Simulation summary

At the r2SCAN level, Zr3N [Immm] (no spin) shows a mean atomic volume of 18 A^3/atom.

At the r2SCAN level, Zr<sub>4</sub>FeZn<sub>3</sub> [P4/mmm, no. 123] shows a mean atomic volume of 18 A^3/atom.

At the r2SCAN level, MnFe<sub>8</sub> [R-3, no. 148] shows a mean atomic volume of 12 A^3/atom.

At the r2SCAN level, MnNi<sub>2</sub> [Immm, no. 71] shows a mean atomic volume of 11 A^3/atom.

At the r2SCAN+rVV10 level, Nb5CuSn3 [P63/mcm] shows a mean atomic volume of 18 A^3/atom.

At the PBEsol level, Hf<sub>4</sub>NbN<sub>5</sub> [I4/m, no. 87] shows a mean atomic volume of 11 A^3/atom.

At the r2SCANh level, Sr16Rh8Ta7SbO48 [I4/m] shows a mean atomic volume of 12 A^3/atom.

According to r2SCAN+rVV10, TlInS<sub>2</sub>-III [P6<sub>3</sub>/mmc, no. 194] has a mean atomic volume of 24 A^3/atom. When it is measured, the volume is 23.63 Å³/atom (diffraction).